DFT results

[PET-MAD-S 1.6 (machine-learned potential)] B4 magnesium selenide: bulk modulus = 48 GPa; vs experiment: MgSe (Fm-3m): bulk modulus 62.8 GPa (powder, energy-dispersive X-ray diffraction under pressure)